DFT results

Q: What does DFT-PBE give for stannite Cu2MnSnS4 (I-42m) (+1.5% uniaxial strain along [100])?
A: The c-axis length is 10.85 Å, the theoretical density is 4.281 g/cm³, the mean nearest-neighbour distance is 2.353 Å, the min. Sn–1NN distance is 2.482 Å and the longest Sn bond length in the first coordination shell is 2.482 Å.
Experimentally, unstrained Cu2MnSnS4 (I-42m) has a = 5.518, c = 10.807 Å (polycrystal). Experimentally, unstrained Cu2MnSnS4 (tetragonal, I-42m) has a density of 4.32 g/cm³ (X-ray density).